DFT results

1. ordered Ba<sub>0.5</sub>Sr<sub>0.5</sub>Ca<sub>2</sub>PSb (I4mm, no. 107): DFT-PBEsol volume 35.3 Å³ per atom
2. PbS (lead sulfide) (P6<sub>3</sub>/mmc, no. 194): DFT-PBEsol volume 26.1 Å³ per atom [experiment: PbS (Fm-3m): volume 26.15 Å³/atom (diffraction)]
3. Ta2WAl (P4/mmm): OFR2 volume 16.6 Å³ per atom
4. ZnAlGaSeTe<sub>3</sub> (P1, no. 1): DFT-PBEsol volume 28.3 Å³ per atom
5. HfNi<sub>2</sub>Cu<sub>3</sub> (P6/mmm, no. 191): MACE-MPA-0 (machine-learned potential) volume 13.3 Å³ per atom
6. Co<sub>2</sub>C (dicobalt carbide) (Pnnm, no. 58): PET-OMat-S (machine-learned potential) volume 9.1 Å³ per atom [experiment: volume 9.38 Å³/atom (diffraction)]
7. Os<sub>3</sub>As<sub>2</sub> (P-3m1, no. 164): SevenNet-0 (machine-learned potential) volume 16.0 Å³ per atom
8. Mo3WCr9 (R3m): DFT-HSE06 volume 12.7 Å³ per atom